When MgCd5S6 (Cm) is calculated with B3LYP+D3(BJ), the calculated bandgap is 2.68 eV. When HfNbO4 (#166) is calculated with r2SCAN meta-GGA, the calculated bandgap is 0.00 eV. We ran DFT-LDA on ordered Sc$_{0.25}$In$_{0.5}$Ga$_{0.25}$N (Cm, No. 8) ((001)-plane biaxial strain: -1.5%) and found that its calculated bandgap is 1.04 eV. When ordered Cs$_{0.5}$Rb$_{0.5}$Cl$_{4}$ (Pc, No. 7) is calculated with HSE06 hybrid DFT, the calculated bandgap is 3.95 eV. When ordered Sn$_{0.5}$Si$_{0.5}$O$_{2}$ (C2, No. 5) is calculated with HSE06@PBE, the calculated bandgap is 4.41 eV. We ran LAK on Pd$_{6}$InBBi (P$\bar{6}$, No. 174) and found that its calculated bandgap is 0.00 eV. We ran DFT-LDA on TiPtS2Se2 (P2/m) (remark: doubtful: the gap is so narrow that the bands may be crossed or inverted) and found that its calculated bandgap is 0.05 eV. When ordered Ga$_{0.5}$Al$_{0.5}$As (P3m1, No. 156) is calculated with GW (G0W0 from PBE), the calculated bandgap is 1.49 eV. We ran HSE06@PBE on InGaPAs (R3m) (+2% biaxial strain in the (0001) plane) (remark: doubtful: a single step from semilocal orbitals may not be sound here) and found that its calculated bandgap is 0.19 eV. We ran HSE06@PBE on ordered Mg$_{2}$Cd$_{0.5}$Zn$_{0.5}$As$_{2}$ (Pm, No. 6) ((100)-plane biaxial strain: -1%) and found that its calculated bandgap is 0.98 eV. We ran TPSS on CrTiNbN$_{3}$ (P$\bar{3}$m1, No. 164) (P$\bar{3}$m1-ordered, unlike-pair fraction 0%) and found that its calculated bandgap is 0.00 eV. We ran DFT-LDA on Cd3Se2Te (P3m1) (+2% biaxial strain in the (0001) plane) and found that its calculated bandgap is 0.00 eV. When HfNbVWO8 (Pmmm) is calculated with HSE06 hybrid DFT, the calculated bandgap is 0.00 eV. When α-LiAlO$_{2}$ (R$\bar{3}$m, No. 166) ((0001)-plane biaxial strain: -2.4%) is calculated with HSE06@PBE, the calculated bandgap is 8.90 eV. We ran r2SCAN meta-GGA on BaSrHfSnO6 (Pmmm) and found that its calculated bandgap is 4.26 eV. When Mg$_{2}$ZrGeO$_{6}$ (R3, No. 146) is calculated with DFT (PBE), the calculated bandgap is 3.84 eV. We ran revTPSS on NbZrCN (R3m) (on the lattice of HfZrCN) and found that its calculated bandgap is 0.00 eV. When ordered Sc$_{0.8}$Ga$_{0.2}$N (R$\bar{3}$m, No. 166) (cell parameters taken from Sc$_{4}$InN$_{5}$) is calculated with rSCAN, the calculated bandgap is 0.80 eV. When MgInAlO$_{4}$ (Imma, No. 74) (uniaxial strain ∥ [001]: +2%) is calculated with DFT (PBE), the calculated bandgap is 2.76 eV. When beta-ZnP$_{2}$ (P2$_{1}$/c, No. 14) is calculated with HSE06 hybrid DFT, the calculated bandgap is 1.51 eV. Experimentally, it has a band gap of 1.6 eV (beta, monoclinic, exciton optical spectroscopy). When ordered KSn$_{0.5}$Ge$_{0.5}$Cl$_{3}$ (P4/mmm, No. 123) is calculated with HSE06+D3(BJ), the calculated bandgap is 0.46 eV. We ran DFT (PBE) on PtTi3GeSi3 (Pm) and found that its calculated bandgap is 0.00 eV. When MnSiN$_{2}$ (Pna2$_{1}$, No. 33) ((010)-plane biaxial strain: -1%) is calculated with DFT (PBEsol), the calculated bandgap is 1.23 eV. In experiments on unstrained MnSiN2 (Pna21), the band gap is 3.5 eV (powder, diffuse reflectance). We ran DFT-LDA on a 2D slab of ordered Mo$_{0.75}$W$_{0.25}$SSe and found that its calculated bandgap is 1.69 eV.